{"compound": "RuB2", "space_group": "Pmmn", "method": "r2SCAN", "intrinsic resistivity at 300 K [uOhm cm]": 28, "experimental value": "resistivity = 22.5 μΩ cm (orthorhombic layered, puckered boron honeycomb, 315 K, electrical transport)"}
{"compound": "MgTi4N5", "space_group": "C2/m", "method": "r2SCAN", "intrinsic resistivity at 300 K [uOhm cm]": 38}
{"compound": "Cu1 La1 Mg1", "space_group": "P-62m", "method": "r2SCAN", "intrinsic resistivity at 300 K [uOhm cm]": 87}
{"compound": "Rh3 Sn5 Y2", "space_group": "Cmc2_1", "method": "r2SCAN", "intrinsic resistivity at 300 K [uOhm cm]": 42, "experimental value": "resistivity = 48 μΩ cm (polycrystal, 290 K, cast sample)"}
{"compound": "C4 Ga1 V6", "space_group": "Cmcm", "method": "PBEsol", "intrinsic resistivity at 300 K [uOhm cm]": 47}
{"compound": "As3 Ge1 Th4", "space_group": "Cmmm", "method": "r2SCAN", "intrinsic resistivity at 300 K [uOhm cm]": 19}
{"compound": "C3 Mo2 Ta2", "space_group": "R-3m", "method": "r2SCAN", "intrinsic resistivity at 300 K [uOhm cm]": 25}
{"compound": "Cu4 Ga1 Ho2 Si3", "space_group": "P4mm", "method": "PBEsol", "intrinsic resistivity at 300 K [uOhm cm]": 11}
{"compound": "Co2 Ge2 Ho1", "space_group": "I4/mmm", "method": "PBEsol", "intrinsic resistivity at 300 K [uOhm cm]": 17}
{"compound": "Al1 B2", "space_group": "P6/mmm", "method": "r2SCAN", "intrinsic resistivity at 300 K [uOhm cm]": 4}
{"compound": "Ca4Cu", "space_group": "C2/m", "method": "r2SCAN", "intrinsic resistivity at 300 K [uOhm cm]": 15}
{"compound": "Ag3 Al1", "space_group": "R3", "method": "r2SCAN", "intrinsic resistivity at 300 K [uOhm cm]": 16, "experimental value": "Ag3 Al1 (P4332): resistivity = 36.4 μΩ cm (298 K)"}
{"compound": "Co1 Ge3 Pr1", "space_group": "I4mm", "method": "r2SCAN", "intrinsic resistivity at 300 K [uOhm cm]": 29}
{"compound": "NaCl-type ZrAs", "method": "PBEsol", "intrinsic resistivity at 300 K [uOhm cm]": 35, "experimental value": "ZrAs (P63/mmc): resistivity = 393 μΩ cm (powder, 300 K, four-lead)"}
{"compound": "spinel CuRh2S4", "method": "r2SCAN", "intrinsic resistivity at 300 K [uOhm cm]": 207, "experimental value": "resistivity = 5000 μΩ cm (spinel, 300 K)"}
{"compound": "Ga9 Rh2 Sc3", "space_group": "Immm", "method": "PBEsol", "intrinsic resistivity at 300 K [uOhm cm]": 43}
{"compound": "Al7 Sr2 Zn1", "space_group": "P4mm", "method": "PBEsol", "intrinsic resistivity at 300 K [uOhm cm]": 17}
{"compound": "rock-salt LaO", "space_group": "Fm-3m", "method": "PBEsol", "intrinsic resistivity at 300 K [uOhm cm]": 15, "experimental value": "resistivity = 270 μΩ cm (NaCl type, 300 K)"}
{"compound": "Li4Sn3", "space_group": "Immm", "method": "r2SCAN", "intrinsic resistivity at 300 K [uOhm cm]": 16}
{"compound": "N1 Sc3 Sn1", "space_group": "Pm-3m", "method": "r2SCAN", "intrinsic resistivity at 300 K [uOhm cm]": 34}
{"compound": "Al7 La2", "space_group": "P-3m1", "method": "r2SCAN", "intrinsic resistivity at 300 K [uOhm cm]": 27}
{"compound": "Ge1 In1 Sr2", "space_group": "P2_1/m", "method": "r2SCAN", "intrinsic resistivity at 300 K [uOhm cm]": 92}
{"compound": "B1 Nb2 Ru6", "space_group": "Fm-3m", "method": "r2SCAN", "intrinsic resistivity at 300 K [uOhm cm]": 18}
{"compound": "Ho1 Pt4", "space_group": "Cmmm", "method": "r2SCAN", "intrinsic resistivity at 300 K [uOhm cm]": 25}